{"compound": "Ba2PtB10", "space_group": "Pbam, orthorhombic", "method": "HSE06 hybrid DFT", "calculated E_g (direct) [eV]": 0.21, "calculated band gap including spin-orbit coupling [eV]": 0.18}
{"compound": "La2Ru", "space_group": "Pnma, orthorhombic", "system": "(0 1 1)-oriented surface", "method": "r2SCAN meta-GGA", "E_surf [J m-2]": 0.8}
{"compound": "BaAlSi5O2N7", "space_group": "P1, triclinic", "method": "a learned potential, at 300 K with vibrations, on a structure that the potential relaxed and DFT didn't", "finite-temperature volume V at 300 K (MLIP, vibrations included) [Å³ per atom]": 12.18}
{"compound": "Tl4Ni7(PO4)6", "space_group": "Cm, monoclinic", "method": "r2SCAN+U+rVV10", "shear modulus [GPa]": 50, "Young's modulus [GPa]": 130}
{"compound": "Fe6Ga", "space_group": "R-3m", "system": "(0001) surface", "method": "r2SCAN meta-GGA", "work function [eV]": 4.4}
{"compound": "CuC4H4O4·H2O", "space_group": "P-1, triclinic", "method": "r2SCAN+rVV10", "shear modulus [GPa]": 9, "Young's modulus [GPa]": 23}
{"compound": "Ga2GeTe", "space_group": "I-42d, tetragonal", "method": "GGA-PBEsol", "shear modulus [GPa]": 30, "Young's modulus [GPa]": 76}
{"compound": "Zn2InPN4", "space_group": "Pmn2_1, orthorhombic", "method": "derived from DFT (r2SCAN)", "r2SCAN mean-field band gap underlying one-shot GW [eV]": 1.89}
{"compound": "CeRuB2", "space_group": "Pnma, orthorhombic", "method": "r2SCAN meta-GGA", "ρ [g/cm^3]": 8.52, "formation energy with respect to competing phases [meV/atom]": -5, "E_coh per atom [eV/atom]": 6.28, "density of states at the Fermi energy [per eV per atom]": 0.21}
{"compound": "V3Mn4Al", "space_group": "Pmmm, orthorhombic", "method": "r2SCAN meta-GGA", "net spin moment [Bohr magnetons per atom]": 0.5}
{"compound": "MnW(PO4)2", "space_group": "P2_1/m, monoclinic", "method": "r2SCAN+U", "net spin moment [Bohr magnetons per atom]": 0.0}
{"compound": "Ca2Cu6P5", "space_group": "I4/mmm, tetragonal", "system": "(1 0 7)-oriented surface", "method": "r2SCAN meta-GGA", "work function [eV]": 4.2}
{"compound": "Sr5Nb4O15", "space_group": "P-3c1, trigonal", "method": "HSE06 hybrid DFT", "net spin moment [Bohr magnetons per atom]": 0.0}
{"compound": "Mg3MoN4", "space_group": "Pmn2_1, orthorhombic", "system": "(1 2 0)-oriented surface", "method": "r2SCAN meta-GGA", "E_surf [J m-2]": 1.3}
{"compound": "Ni23B6", "space_group": "Fm-3m, cubic", "method": "r2SCAN meta-GGA", "ρ [g/cm^3]": 8.51, "formation energy with respect to competing phases [meV/atom]": 29, "E_coh per atom [eV/atom]": 5.14, "density of states at the Fermi energy [per eV per atom]": 0.74}
{"compound": "In3AlP4", "space_group": "I-42m, tetragonal", "method": "HSE06 hybrid DFT", "net spin moment [Bohr magnetons per atom]": 0.0}
{"compound": "CsCrV2O7", "space_group": "P2/c, monoclinic", "method": "HSE06 hybrid DFT", "mean atomic volume [Å³ per atom]": 13}
{"compound": "SrPt4Ge2", "space_group": "P42/mnm", "method": "r2SCAN meta-GGA", "mean atomic volume [Å³ per atom]": 18}
{"compound": "MnFeGa2", "space_group": "P4/mmm", "method": "r2SCAN meta-GGA", "formation energy per atom [eV/atom]": -0.2}
{"compound": "TiFePd6", "space_group": "P4/mmm, tetragonal", "method": "r2SCAN meta-GGA", "B_0 [GPa]": 191}
{"compound": "orthorhombic inverse perovskite Sr3SiO", "measured": "optical gap 0.84 eV (from a Tauc plot for a direct gap, at room temperature, by diffuse reflectance, on a pressed powder)", "method": "HSE06 hybrid DFT", "calculated E_g (direct) [eV]": 0.70}
{"compound": "CrB-type vanadium monoboride", "space_group": "Cmcm, orthorhombic", "system": "(0 1 0)-oriented surface", "method": "r2SCAN meta-GGA", "work function [eV]": 3.8}
{"compound": "RbZnSn3", "space_group": "Cmcm, orthorhombic", "system": "(1 0 1)-oriented surface", "method": "r2SCAN meta-GGA", "work function [eV]": 3.5}
{"compound": "AgNi3O2F6", "space_group": "P-3m1, trigonal", "method": "r2SCAN+U", "ρ [g/cm^3]": 4.77, "formation energy with respect to competing phases [meV/atom]": 218, "density of states at the Fermi energy [per eV per atom]": 0.22}
{"compound": "Ag2SiSe3", "space_group": "P21/c", "method": "TASK", "calculated energy difference ΔE_g between the smallest direct and fundamental band gaps in TASK [eV]": 0.12}
{"compound": "MgSiAsP", "space_group": "I2_12_12_1, orthorhombic", "method": "r2SCAN+rVV10", "ρ [g/cm^3]": 3.00, "formation energy with respect to competing phases [meV/atom]": 4, "E_coh per atom [eV/atom]": 3.77}
{"compound": "Zr5Sn4", "space_group": "P6_3/mcm, hexagonal", "system": "(10-11)-oriented surface", "method": "r2SCAN meta-GGA", "work function [eV]": 3.9}
{"compound": "W3Mo", "space_group": "Fm-3m, cubic", "method": "r2SCAN meta-GGA", "ρ [g/cm^3]": 16.99, "formation energy with respect to competing phases [meV/atom]": 2, "E_coh per atom [eV/atom]": 7.39, "density of states at the Fermi energy [per eV per atom]": 0.45}
{"compound": "GaSiO3", "space_group": "P-31m", "method": "AFQMC on the volume (with the RPA's size correction)", "V_0 (AFQMC) [Å³ per atom]": 11.50, "AFQMC volume correction [%]": 0.2, "B_AFQMC [GPa]": 158.6}
{"compound": "SnAsSe", "space_group": "C2/m, monoclinic", "method": "AFQMC on cohesion (against r2SCAN+rVV10)", "auxiliary-field quantum Monte Carlo correction to the cohesive energy [eV/atom]": -0.07}
{"compound": "Nb2Fe3Ga", "space_group": "P6_3/mmc, hexagonal", "method": "r2SCAN meta-GGA", "mean atomic volume [Å³ per atom]": 14}
{"compound": "SrHg5", "space_group": "C2/m, monoclinic", "method": "r2SCAN meta-GGA", "calculated band-gap energy [eV]": 0.0}